compound  symmetry  case  method  remark  result  experiment
GeIn2S4  C2/m, No. 12  -  vdW-DF-cx  -  hole effective mass (harmonic mean over directions) 0.362 mₑ  -
MgO2Zn  P3m1, No. 156  +3% uniaxial strain along [11-20], other dimensions held  r²SCAN  doubtful  hole effective mass (harmonic mean over directions) 0.864 mₑ  -
alpha-gallium sesquioxide  -  -  rSCAN  -  hole effective mass (harmonic mean over directions) 1.373 mₑ  -
Ga3AlBN5  R3m  -  BEEF-vdW  -  hole effective mass (harmonic mean over directions) 0.573 mₑ  -
potassium hexafluoroiodate(V) (KIF6)  R-3m, No. 166  -  r²SCAN  doubtful  hole effective mass (harmonic mean over directions) 3.958 mₑ  -
dicalcium stannate (Ca2SnO4)  Pbam, No. 55  +1.5% biaxial strain in the (010) plane  r²SCAN  doubtful  hole effective mass (harmonic mean over directions) 2.004 mₑ  -
C18H12N4  P-1  -  PBEsol+D3  doubtful  hole effective mass (harmonic mean over directions) 0.809 mₑ  -
LaN2OTa  Fmmm, No. 69  -3% uniaxial strain along [100]  r²SCAN  -  hole effective mass (harmonic mean over directions) 0.317 mₑ; strain energy 14.39 meV atom⁻¹; uniaxial stress (tension positive) -11.74 GPa  -
bismuth oxyselenide (Bi2O2Se)  I4/mmm, No. 139  +0.75% shear strain between [001] and [100]  PBEsol  doubtful  hole effective mass (harmonic mean over directions) 0.466 mₑ  unstrained Bi2O2Se (I4/mmm): hole mass 2.41 m_e (single crystal, longitudinal, ARPES)
C12H12S4  P2_1/c, No. 14  at 1 GPa  r2SCAN+D4  -  hole effective mass (harmonic mean over directions) 0.766 mₑ  -
Cu4Se5Si2Te  Cm, No. 8  -  HSE06  doubtful  hole effective mass (harmonic mean over directions) 0.290 mₑ  -
Br4I2Sn3  P-3m1, No. 164  +2% biaxial strain in the (0001) plane  LDA  -  hole effective mass (harmonic mean over directions) 1.102 mₑ  -